Benchmark for Ba3Bi2TeO9 (P-3c1)

Lattice constant a. Calculations give 6.275 Å with LAK, 6.197 Å with PBE0, 6.216 Å with revTPSS, 6.211 Å with r²SCAN, 6.283 Å with rVV10, 6.262 Å with B3LYP, 6.196 Å with HSE06, 6.176 Å with r²SCAN0, 6.26 Å with GGA-PBE, 6.188 Å with GGA-PBEsol, 6.194 Å with r²SCAN+rVV10, 6.374 Å with vdW-DF2, 6.138 Å with LDA and 6.233 Å with revPBE+D3. In the lab it is 6.183 Å (diffraction).

Lattice constant c. Calculations give 14.98 Å with LAK, 14.79 Å with MS2, 15 Å with GGA-PBE, 15.24 Å with vdW-DF2, 14.81 Å with rev-vdW-DF2, 15.05 Å with BEEF-vdW, 14.82 Å with PBE0, 14.76 Å with r²SCAN+D4, 14.49 Å with LDA, 15.26 Å with BLYP, 14.7 Å with GGA-PBEsol, 14.72 Å with vdW-DF-cx, 14.81 Å with r²SCAN and 14.81 Å with HSE06. Measurements give 14.864 Å (diffraction).

Volume. Calculations give 17.03 Å³/atom with LAK, 16.98 Å³/atom with GGA-PBE, 17.67 Å³/atom with BLYP, 16.25 Å³/atom with GGA-PBEsol, 17.05 Å³/atom with B3LYP, 15.77 Å³/atom with LDA, 16.42 Å³/atom with HSE06, 15.96 Å³/atom with HSEsol, 16.51 Å³/atom with r²SCAN, 16.22 Å³/atom with r²SCAN0, 16.43 Å³/atom with PBE0, 16.72 Å³/atom with optB88-vdW, 16.38 Å³/atom with r²SCAN+D4 and 16.63 Å³/atom with revPBE+D3. Experiment gives 16.41 Å³/atom (diffraction).